compound & space group & system & measured & theory & remark & result \\
\hline
ErNbMo2 & P2/m & on the lattice of ZrNbMo2 & - & PBEsol & - & magnetic moment per atom 0.68 μB/atom \\
AsCoP & P2$_1$, monoclinic & -3.6% biaxial strain in (001), no Poisson relaxation & - & PBEsol & - & calculated minimum vertical band gap 0.467 eV \\
In5Cl9 & R-3c & -1.2% biaxial strain in the (0001) plane & - & LAK & doubtful & hole effective mass (harmonic mean over directions) 2.055 m_e \\
Cd$_3$MgS$_3$Se & Pm, monoclinic & - & - & PBE & - & calculated E$_{gap}$ 1.25 eV \\
GeS$_{12}$Si$_2$Sn$_3$ & P2, monoclinic & at 2.5 GPa & - & r²SCAN & - & calculated E$_{gap}$ 1.95 eV \\
B$_7$N$_8$Sc & Cm, monoclinic & - & - & r2SCAN+D3(BJ) & - & crystallographic density D$_x$ 2.582 g/cm^3; average nearest-neighbour interatomic distance 1.472 Å; unit-cell parameter a 14.74 Å; lattice parameter b 2.560 Å; unit-cell parameter c 8.681 Å; lattice angle β of the conventional cell 114.0 deg \\
AsGaInSb & R3m, rhombohedral & - & - & SevenNet-0 (machine-learned potential) & - & average volume per atom 29.8 Å3/atom \\
gold (Au) & - & - & - & MS2 & - & density of electronic states g(E) within roughly 0.2 eV on either side of the Fermi level 0.279 states/eV per atom; average band velocity magnitude at E$_F$ 13.54 10⁵ m/s \\
GeSiO4 & P21/c & +1.5% uniaxial strain along [001] & - & HSE06@PBE & - & calculated E$_{gap}$ 5.03 eV \\
MoS$_4$W & P-6m2, hexagonal & +1.5% (0001) biaxial strain & unstrained MoS4W (alloy, P63/mmc): band gap 1.4 eV (photoluminescence at ambient conditions) & GFN1-xTB (tight binding) & doubtful: it relaxed to a cell whose proportions differ from the given one's by over 8% & calculated E$_{gap}$ 0.64 eV \\
caesium lithium yttrium chloride (Cs$_2$LiYCl$_6$) & I4/mmm, tetragonal & - & Cs2LiYCl6 (Fm-3m): volume 28.82 Å³/atom (diffraction) & r²SCAN & - & average volume per atom 28.9 Å3/atom \\
Co$_2$Fe$_3$Mn & P4/mmm, tetragonal & - & - & PET-OMat-S (machine-learned potential) & without LO-TO splitting & highest optical phonon frequency at Γ 288 cm^-1 \\
MoSeTe & P-6m2 & +1% biaxial strain in the (0001) plane & - & LDA & - & hole effective mass (harmonic mean over directions) 0.917 m_e \\
KLaO$_6$Zr$_2$ & I-42m, tetragonal & - & - & PBE & - & hole effective mass (harmonic mean over directions) 1.299 m_e \\
CdHgTe$_2$ & P3m1, trigonal & at 4 GPa & - & MACE-MPA-0+D3(BJ) (machine-learned potential) & - & softest optical mode frequency at q = 0 (negative if unstable) 11.00 cm^-1 \\
T1-pentamolybdenum trisilicide & - & - & volume 14.17 Å³/atom (diffraction) & PET-OMat-S (machine-learned potential) & - & average volume per atom 14.4 Å3/atom \\
Ga$_2$In$_2$P$_3$Sb & P3m1, trigonal & - & - & PBE & doubtful & density of electronic states g(E) within roughly 0.2 eV on either side of the Fermi level 0.098 states/eV per atom \\
yttrium monoaluminate (YAlO$_3$) & R32, rhombohedral & - & YAlO3 (Pnma): static permittivity 15.7 (at 10 GHz) & PBEsol & - & ε$_s$ 18.0 \\
O$_6$Si$_2$Ti & C2, monoclinic & - & - & r2SCAN+D3(BJ) & - & average volume per atom 13.8 Å3/atom \\
C$_3$Si & P-4m2, tetragonal & +1% (001) biaxial strain & - & PBEsol & - & calculated E$_{gap}$ 1.32 eV \\
F$_8$InK$_4$Li & C2/m, monoclinic & - & - & PET-MAD-S 1.6 (machine-learned potential) & - & bulk modulus B$_0$ 34 GPa \\
BaLu$_2$Ta & P-6m2, hexagonal & - & - & PBEsol & - & density of electronic states g(E) within roughly 0.2 eV on either side of the Fermi level 1.270 states/eV per atom; average band velocity magnitude at E$_F$ 2.681 10⁵ m/s \\
NbO$_6$RuSr$_2$ & P4/mmm, tetragonal & +3% biaxial strain in (001), no Poisson relaxation & - & PBE & doubtful & spin polarisation near the Fermi level -56.47 % \\
HfO$_8$Zr$_3$ & P-4m2, tetragonal & - & - & revPBE & - & CBM effective mass 0.92 m_e \\
N$_2$NbZr & P3m1, trigonal & - & - & r²SCAN & - & average volume per atom 11.4 Å3/atom \\
Mg$_5$STe$_4$ & R3m, rhombohedral & - & - & PBEsol & - & average volume per atom 31.6 Å3/atom \\
Ga$_4$InN$_5$ & R3m, rhombohedral & - & - & PBE & - & unit-cell parameter a 3.284 Å; unit-cell parameter c 40.47 Å; crystallographic density D$_x$ 6.111 g/cm^3; average nearest-neighbour interatomic distance 1.978 Å \\
Mo$_3$Te$_8$W & Pmm2, orthorhombic & -1.6% (010) biaxial strain & - & r2SCAN+rVV10 & - & hole effective mass (harmonic mean over directions) 0.653 m_e \\
B2 AuMn & Pm-3m & - & a = 3.255 Å (β, CsCl type) & PBE & not the ground state & crystallographic density D$_x$ 12.59 g/cm^3; average nearest-neighbour interatomic distance 2.784 Å; unit-cell parameter a 3.215 Å; ⟨d$_{NN}$⟩ (Mn site, 8-fold coordination) 2.784 Å \\
NbZr3Si4 & Pmmm & - & - & PBEsol & - & calculated E$_{gap}$ 0.00 eV \\
HfO$_6$Ta$_2$ & P-3m1, trigonal & cell parameters taken from HfZr$_2$O$_6$ & - & PBEsol & - & average nearest-neighbour interatomic distance 2.171 Å; ⟨d$_{NN}$⟩ (Ta site, 8-fold coordination) 2.176 Å \\
CN$_3$Ti$_4$ & Pmmm, orthorhombic & +4.5% (001) biaxial strain & - & GFN1-xTB (tight binding) & - & average volume per atom 9.9 Å3/atom \\